With PBEsol, we obtain for Ag4Al7 (No. 1) a density of electronic states g(E) within roughly 0.4 eV on either side of the Fermi level of 0.316 states/eV per atom.
Calculations on Mg3NiIn3Ge2 (No. 189) with MACE-MPA-0 (machine-learned potential) yield a volume per atom of 20.3 Å³ per atom.
Calculations on ZrWO4 (No. 141) with r2SCAN+rVV10 yield a theoretical bandgap energy of 0.00 eV.
With HSE06, we obtain for Au3In3Sn(11-20) (No. 148) (8.2 Å thick layer) (remark: doubtful: it includes the strain energy of another functional's geometry) an E_surf of 0.46 J/m^2.
Calculations on SrO(10-11) (No. 194) (6.0 Å thick layer) with r2SCAN+SOC yield a conduction band minimum below the vacuum level of 2.50 eV. In experiments on SrO (Fm-3m), the electron affinity is 1 eV.
With mBEEF, we obtain for Sr3Zr2PbO9 (No. 164) an orientationally averaged effective hole mass (harmonic average) of 1.335 m₀.
With BEEF-vdW, we obtain for Cu2GaAsSe4 (No. 121) (remark: doubtful: the gap is so narrow that the bands may be crossed or inverted) a theoretical bandgap energy of 0.13 eV.
Calculations on V_Bi× in KP2BiS6 (No. 4) (supercell size: 40 atoms) with LDA yield a theoretical largest Eg near the Fermi energy of 1.599 eV and a theoretical energy gap between occupied and unoccupied states of 0.268 eV. As measured, undoped KP2BiS6 (P21) has a band gap of 2.3 eV (powder, 295 K, UV-vis diffuse reflectance).
With HISS, we obtain for the (110) surface of Heusler ScPd2In (Fm-3m) (4.6 Å film) a workfunction of 3.84 eV.
Calculations on the (010) surface of PbO2 (Pnnm) (12.5 Å film) with rev-vdW-DF2 (remark: doubtful: it includes the strain energy of another functional's geometry) yield an E_surf of 0.99 J/m^2.
With MS-B86bl, we obtain for Hf4SnC2Bi (No. 187) (remark: doubtful) a density of electronic states g(E) within roughly 0.4 eV on either side of the Fermi level of 0.379 states/eV per atom.
Calculations on Hf_Ta in TaVRh6 (No. 123) (1 of 4 replaced) with PBEsol yield a substitution energy of -0.54 eV.
With HSE06, we obtain for NiAgCu2In2(11-20) (No. 156) (4.4 Å thick layer) (remark: doubtful: it includes the strain energy of another functional's geometry) an E_surf of 0.91 J/m^2.
Calculations on Bi2FeAlO6 (No. 148) with PBEsol+DMFT (remark: not the ground state) yield a highest long-lived on-site d-electron moment in the paramagnetic (PM) phase of 4.720 μ_B and a largest instantaneous d-electron local moment of 4.745 μ_B.
With r2SCAN, we obtain for the (010) surface of Y6CSe3S2 (C2/m) (17.4 Å film) a workfunction of 2.70 eV.
With r2SCAN+rVV10, we obtain for Ni3AuInBi (No. 156) a density of electronic states g(E) within roughly 0.4 eV on either side of the Fermi level of 0.530 states/eV per atom.
With PBEsol, we obtain for Nb4CrN5 (I4/m) a total magnetic moment per atom of 0.25 Bohr magnetons per atom.
With r2SCAN, we obtain for K3CrO8 (No. 121) a cell length a of 6.695 Å and a lattice parameter c of 7.551 Å. Experimentally, K3CrO8 (I-42m) has a = 6.703, c = 7.632 Å (X-ray diffraction).
With MACE-MPA-0 (machine-learned potential), we obtain for Ba substituting for Sc in rock-salt ScS (Fm-3m) (1 in 16) a substitution energy of 2.05 eV.
Calculations on Ti6Ni7 (R-3m) with MEAM (force field) yield a volume per atom of 13.6 Å³ per atom.
With HSE06, we obtain for WV2O5N (Cm) (middle pair) a density of electronic states g(E) within roughly 0.4 eV on either side of the Fermi level of 0.001 states/eV per atom, a total spin moment ms of the cell of 6 μ_B and a largest single-site spin moment (m_max) of 1.634 μ_B.
Calculations on V_Mo× in ordered W0.5Mo0.5S1.5Se0.5 (No. 8) (pure-element reservoirs, 36-atom supercell) with LDA (remark: doubtful: it includes the strain energy of another functional's geometry) yield an E_form of 6.70 eV.
Calculations on Ga substituting for Si in Ge5Si (P2/m) (1 in 8) with HSE06 yield a theoretical largest Eg near the Fermi energy of 0.707 eV and a theoretical energy gap between occupied and unoccupied states of 0.000 eV.
Calculations on In substituting for Ru in B2 TiRu (Pm-3m) (1 in 16) with r2SCAN yield a cell length a of 3.084 Å, an average of the 8 shortest interatomic distances from the doping site of 2.752 Å and a relative variation of the volume per atom of 1.643 %.
Calculations on the (100) surface of TaFePt2 (I4/mmm) (5.7 Å film) with r2SCAN yield a theoretical bandgap energy of 0.00 eV.
With PBEsol, we obtain for V_Ru× in Zr2RuPd (No. 123) (supercell size: 32 atoms) a density of electronic states g(E) within roughly 0.4 eV on either side of the Fermi level of 0.862 states/eV per atom.
Calculations on PtAgO2(010) (No. 12) (7.7 Å thick layer) with mBEEF (remark: doubtful: it includes the strain energy of another functional's geometry) yield an E_surf of 1.68 J/m^2.
Calculations on RuNbO4(100) (No. 113) (7.2 Å thick layer) with r2SCAN yield an E_surf of 1.54 J/m^2.
With PBEsol, we obtain for SnS(110) (No. 87) (11.8 Å thick layer) a conduction band minimum below the vacuum level of 4.22 eV. As measured, SnS (Pnma) has an electron affinity of 3.65 eV (single crystal, 300 K, XPS and IPES).
With PBEsol, we obtain for the (110) surface of InGa2Sb3 (C2221) (12.0 Å film) a mean distance to the closest neighbouring atom of 2.802 Å, a separation of the film's two opposite outermost atomic planes of 11.21 Å and a separation of the closest pair of atoms of 2.710 Å.
With r2SCAN+D3(BJ), we obtain for a two-dimensional (2D) nanosheet of ordered SnS1.5Se0.5 (No. 8) (1-layer slab) a cleavage energy of 0.28 J/m^2.
Calculations on Ga_In in Nb3In (No. 123) (1 of 8 replaced) with optB88-vdW (remark: doubtful: it includes the strain energy of another functional's geometry) yield a substitution energy of -0.43 eV.